Calculated properties

With vdW-DF-C09, we obtain for cesium at the barium position in Ba2NaOsO6 in Fm-3m (1 out of 8) (remark: doubtful: it includes the strain energy of another functional's geometry) an energy of substitution of 3.07 eV.

Calculations on the (110) surface of Ge in Ia-3 (4.9 Å film, hydrogen-capped) with PBE yield an IP of 4.80 eV.

Calculations on the CoNiGeSi (100) surface in P2_1 (13.5 Å thin film) with PBEsol yield a surface formation energy of 1.40 J/m2.

Calculations on a neutral Ge vacancy (next to 2 Pd, 4 Pt and 2 Si) in PtPdGeSi in Pm (32-atom cell, from the pure elements) with PET-OMAD-S (machine-learned potential) yield a defect formation energy of 1.25 eV.

Measurements on Ni3Fe (Cu3Au type, Pm-3m) find an ordered moment of 2.97 μB (for Fe, ordered, neutron diffraction). Calculations on Ni3Fe in I4/mmm with PW91 yield a DOS near EF (about ±0.2 eV) of 0.959 states/eV per atom, a mean Fermi velocity ⟨vF⟩ of 2.497 10⁵ m/s, a spin polarisation of the electronic states near the Fermi level of -67.98 % and a highest spin magnetic moment among all atomic sites of 2.751 μ_B.

As measured, YNiSb (F-43m) has a volume of 20.96 Å³/atom (diffraction). With PBEsol, we obtain for half-Heusler YNiSb a volume of 20.5 Å3/atom.

With PW91, we obtain for the (001) surface of rock-salt ZnO in Fm-3m (8.5 Å film) (remark: doubtful: it includes the strain energy of another functional's geometry) a surface formation energy of 0.53 J/m2.

Calculations on NbMoTaVS8 in Pmmm with SevenNet-l3i5 (machine-learned potential) yield a maximum zone-centre vibrational frequency of the computational cell of 417.0 1/cm.

Calculations on the Nb2SiC (110) surface in P4/mmm (7.3 Å thin film) with optB88-vdW yield a DOS near EF (about ±0.2 eV) of 0.630 states/eV per atom.

Calculations on the KYS2 (11-20) surface in R-3m (8.1 Å thin film) with PBEsol (remark: doubtful: it includes the strain energy of another functional's geometry) yield a surface formation energy of 0.70 J/m2.

With PET-OMAD-S (machine-learned potential), we obtain for Ti2TaW3 in P3m1 (remark: without LO-TO splitting) a top zone-centre optical mode of 290 1/cm.

With PBEsol, we obtain for the (11-20) surface of InAlPAs in R3m (6.2 Å film) an IP of 5.30 eV.